DFT results

Measurements on CaZn2P2 (P-3m1) find a thermal conductivity of 3.3 W/(m K) (295 K, experimental lattice thermal conductivity). We ran Boltzmann equation in PET-MAD, on a structure that the potential relaxed and DFT didn't on CaZn₂P₂ in P-3m1, trigonal (temperature: 300) and found that its share of the lattice thermal conductivity that is tunnelling between modes at 300 K by the Boltzmann equation in a learned potential is 1.87 %, its share of the heat-carrying phonons' scattering that is by four-phonon collisions at 300 K by the Boltzmann equation in a learned potential is 7.4 %, its free path beyond which half of the heat is carried at 300 K by the Boltzmann equation in a learned potential is 40.7 nm, its lattice thermal conductivity along a at 300 K by the Boltzmann equation in a learned potential is 7.23 W/(m K), its lattice thermal conductivity along b at 300 K by the Boltzmann equation in a learned potential is 7.23 W/(m K) and its lattice thermal conductivity along c at 300 K by the Boltzmann equation in a learned potential is 5.28 W/(m K). We ran Boltzmann equation in PET-MAD, on a structure that the potential relaxed and DFT didn't on ordered AlSb₀.₅P₀.₅ in P-4m2, tetragonal (temperature: 300) and found that its share of the lattice thermal conductivity that is tunnelling between modes at 300 K by the Boltzmann equation in a learned potential is 0.11 %, its share of the heat-carrying phonons' scattering that is by four-phonon collisions at 300 K by the Boltzmann equation in a learned potential is 13.5 %, its free path beyond which half of the heat is carried at 300 K by the Boltzmann equation in a learned potential is 271.0 nm, its lattice thermal conductivity along a at 300 K by the Boltzmann equation in a learned potential is 41.72 W/(m K), its lattice thermal conductivity along b at 300 K by the Boltzmann equation in a learned potential is 41.72 W/(m K) and its lattice thermal conductivity along c at 300 K by the Boltzmann equation in a learned potential is 34.69 W/(m K).